DFT results

* SnVGe2 (P-4m2), on the lattice of SnSiGe2: HSE03 largest on-site spin moment 1.437 μ_B
* SiSn (Pmma, orthorhombic), -2.4% (001) biaxial strain: PET-MAD-S 1.6 (machine-learned potential) lowest Γ-point phonon frequency excluding acoustic modes (imaginary reported as negative) 72.51 1/cm
* MgSn2O3 (P21/m, monoclinic), uniaxial [010] strain of -1.2%: PBE+D3(BJ) calculated minimum direct energy gap 1.278 eV
* K5AgTe3 (P-62m), at 0.5 GPa: GGA-PBEsol volumetric change -4.397 %
* HfGeSi4N8 (I-4, tetragonal): GLLB-SC calculated bandgap 4.19 eV
* ZrPtSi (F-43m, cubic): GGA-PBEsol (remark: without LO-TO splitting) ω_max(Γ) 274 1/cm
* PdRh3 (Pm-3m, cubic): WC near-Fermi-level density of states (DOS, window half-width ≈ 0.2 eV) 1.881 states/eV per atom
* Hf4PtZn (C2/m), on the lattice of Hf4PtCd: GGA-PBEsol near-Fermi-level density of states (DOS, window half-width ≈ 0.2 eV) 0.647 states/eV per atom
* Sn3GeSi (R3m, rhombohedral): GGA-PBE unit cell dimension a 4.412 Å, c 54.17 Å, mass density 4.984 g/cc, nearest-neighbor distance averaged over all atoms 2.633 Å
* MgMnO3 (R-3, rhombohedral): AM05 (remark: not the ground state) largest on-site spin moment 2.771 μ_B [lab value: ordered moment = 2.527 μB (for Mn, 3 K, powder neutron diffraction)]
* YB6 (Pm-3m), +1.5% biaxial strain in the (111) plane: r²SCAN unit cell dimension a 4.107 Å, mass density 3.688 g/cc, nearest-neighbor distance averaged over all atoms 1.822 Å, shortest Y–X distance (X in the first shell) 2.945 Å, maximum distance from Y to its first-shell neighbors 3.047 Å, (111) out-of-plane strain -1.788 % [lab value: unstrained YB6 (CaB6 type, Pm-3m): a = 4.08 Å; unstrained YB6 (cubic, Pm-3m): density = 3.72 g/cm³]
* TiTaGeSi3 (C2): revTPSS (remark: doubtful: it includes the strain energy of another functional's geometry) E_form -0.61 eV/atom